With r2SCAN, we obtain for CoNi3Ge4 (space group #6) (-3.6% (001) biaxial strain) a computed band gap of 0.00 eV. With PBE+D3(BJ), we obtain for Cu (space group #225) (at 8 GPa) a computed band gap of 0.00 eV. Measurements on Cu (Fm-3m) at ambient pressure find a band gap of 0 eV (a metal, no gap). With GW (G₀W₀@LDA), we obtain for rock-salt AgCl (space group #225) (initially in the B1 phase) a computed band gap of 2.37 eV. Experiment gives it a band gap of 3.2 eV (298 K). With rSCAN, we obtain for YNbO4 (space group P-4m2) a computed band gap of 2.10 eV. As measured, YNbO4 (monoclinic fergusonite, C2/c) has a band gap of 4.56 eV (powder, 300 K, diffuse reflectance). Calculations on Cd4SSe2Te (space group #156) with HSE06 yield a computed band gap of 0.66 eV. Calculations on Re2Cr (space group #164) (+1.2% (10-10) biaxial strain) with PBE yield a computed band gap of 0.00 eV. Calculations on PbGeP2 (space group #156) with B3PW91 (remark: doubtful: the step to a band edge, which was taken from another method's bands, may not hold here) yield a computed band gap of 0.99 eV. With PBEsol, we obtain for Hf3Zn (space group #25) a computed band gap of 0.00 eV. With PBE, we obtain for Ba2ZrSnO6 (space group P4/mmm) a computed band gap of 2.43 eV. Measurements on BaZr0.5Sn0.5O3 (alloy, Pm-3m) find a band gap of 4.2 eV (UV-vis diffuse reflectance at room temperature). Calculations on AgAuBr2 (space group #156) (at 0.5 GPa) with LDA (remark: doubtful: the gap is so narrow that the bands may be crossed or inverted) yield a computed band gap of 0.12 eV. With HSE06@PBE, we obtain for Na2SeO (space group P-6m2) (at 5 GPa) a computed band gap of 1.24 eV. Calculations on 2H-WSe2 (+2% (0001) biaxial strain) with GW (G₀W₀@PBE) (remark: doubtful) yield a computed band gap of 0.86 eV. In the lab, unstrained WSe2 (P63/mmc) shows a band gap of 1.35 eV (295 K, optical absorption and photoresponse). Calculations on C (space group Fd-3m) (+1.5% biaxial strain in the (001) plane) with LDA yield a computed band gap of 3.76 eV. When C (diamond, Fd-3m) is measured, the band gap is 5.47 eV (undoped). With PBEsol, we obtain for Pd3Ru2NiSi3 (space group #6) a computed band gap of 0.00 eV. With LDA, we obtain for A-site-ordered spinel CuInCr4S8 a computed band gap of 0.00 eV. Calculations on KLiTa2O6 (space group R3) (at 9 GPa) with HSE06@PBE yield a computed band gap of 4.82 eV.